Computed values

When Ge4Si7Sn [Cm, monoclinic] (+1.5% uniaxial strain parallel to [010]) is calculated with DFT (LDA), the effective mass of electrons is 0.28 mₑ.

We ran LAK on S3SeTeZn5 [Imm2, orthorhombic] ((001) in-plane biaxial strain of -1.5%, no out-of-plane cell relaxation) and found that its effective mass of electrons is 0.19 mₑ.

When CsI3Sr [Pm-3m, cubic] is calculated with AM05, the effective mass of electrons is 0.30 mₑ.

We ran DFT (PBE) on In2N4ScY [Pmm2, orthorhombic] (ε = +1.6% along [100], all other strain components zero) and found that its effective mass of electrons is 0.18 mₑ.

We ran DFT (PBEsol) on Bi2O8SbV [I-4, tetragonal] (remark: doubtful) and found that its effective mass of electrons is 2.74 mₑ.

When Ge2N8Si3Sn [Pm, monoclinic] ((001) in-plane biaxial strain of +3.6%, no out-of-plane cell relaxation) is calculated with GLLB-SC, the effective mass of electrons is 0.31 mₑ.

When HfO4Si [P-421m, tetragonal] (at 10 GPa) is calculated with DFT (PBEsol), the effective mass of electrons is 1.60 mₑ.

We ran revPBE on Zn2ScAl3O8 [Cm] and found that its effective mass of electrons is 0.37 mₑ.

We ran DFT (PBEsol) on O4SiZr [Pmn21, orthorhombic] and found that its effective mass of electrons is 0.83 mₑ.

When Al2AsGa2Sb3 [R3m, rhombohedral] is calculated with DFT (r2SCAN), the effective mass of electrons is 0.13 mₑ.

We ran DFT (LDA) on cubic O3SnSr [Pm-3m, cubic] and found that its effective mass of electrons is 0.20 mₑ.

When inverse spinel Mg2O4Sn [Imma, orthorhombic] is calculated with DFT (PBE), the effective mass of electrons is 0.31 mₑ.

We ran DFT (PBEsol) on Ca5CdO6 [Cm, monoclinic] and found that its effective mass of electrons is 0.42 mₑ.

When ferroelectric LiTaO3 [R3c] (+0.5% uniaxial strain along [11-20]) is calculated with DFT (LDA), the effective mass of electrons is 0.91 mₑ.

We ran rVV10 on Al2Ge2O5 [P-3m1, trigonal] (in the Ge2Ga2O5 lattice) and found that its effective mass of electrons is 0.82 mₑ.

We ran DFT (LDA) on ordered In0.5Al0.5Sb [P-4m2, tetragonal] (shear strain of +4.5% between the [001] and [110] directions) (remark: doubtful) and found that its effective mass of electrons is 0.04 mₑ.

When Ga2In2SSe3 [P3m1, trigonal] ((0001) in-plane biaxial strain of +2%, no out-of-plane cell relaxation) is calculated with DFT (PBEsol), the effective mass of electrons is 0.11 mₑ.

We ran DFT (r2SCAN) on O5SbTa [I4mm, tetragonal] (at 5 GPa) and found that its effective mass of electrons is 1.24 mₑ.

We ran DFT (PBEsol) on S5SeSn3 [P3m1, trigonal] and found that its effective mass of electrons is 0.35 mₑ.

When HfO8SnZr2 [Amm2, orthorhombic] is calculated with DFT (PBE), the effective mass of electrons is 0.54 mₑ.

We ran DFT (PBE) on Ba2ZrHfO6 [P4/mmm] and found that its effective mass of electrons is 0.52 mₑ.

When SnGe3Si2N8 [Pm] is calculated with PBE+D3(BJ), the effective mass of electrons is 0.31 mₑ.

When a two-dimensional structure of H2O2Zn is calculated with MS2, the effective mass of electrons is 0.54 mₑ.

When ordered In0.5Al0.5N [P3m1, trigonal] (-1.5% uniaxial strain parallel to [0001]) is calculated with DFT (PBEsol), the effective mass of electrons is 0.14 mₑ.

We ran DFT (PBEsol) on defect chalcopyrite CdGa2Se4 [I-4, tetragonal] ((110) in-plane biaxial strain of +2%, no out-of-plane cell relaxation) and found that its effective mass of electrons is 0.13 mₑ. Experiment gives unstrained CdGa2Se4 (I-4) an electron mass of 0.14 m_e (single crystal, 13 K, analysis of measured exciton spectra).

When AlGa5N6 [R3, rhombohedral] (+1% uniaxial strain parallel to [0001]) is calculated with DFT (PBEsol), the effective mass of electrons is 0.19 mₑ.

We ran r²SCAN+D3(BJ) on Br2CdCsI [P4/mmm, tetragonal] and found that its effective mass of electrons is 0.16 mₑ.

We ran DFT (PBE) on Al3AsGa2Sb4 [Imm2, orthorhombic] (remark: doubtful) and found that its effective mass of electrons is 0.15 mₑ.

We ran DFT (PBE) on R-MnO2 (ε_biax = +3% in the (001) plane) (remark: doubtful) and found that its effective mass of electrons is 1.87 mₑ.

When C2HfSi [P3m1, trigonal] is calculated with DFT (PBE), the effective mass of electrons is 0.74 mₑ.

We ran DFT (PBE) on FeMg3S8 [R-3, rhombohedral] and found that its effective mass of electrons is 1.44 mₑ.

When SbNbF8 [Cmmm] is calculated with PBE+D3(BJ) (remark: doubtful), the effective mass of electrons is 2.70 mₑ.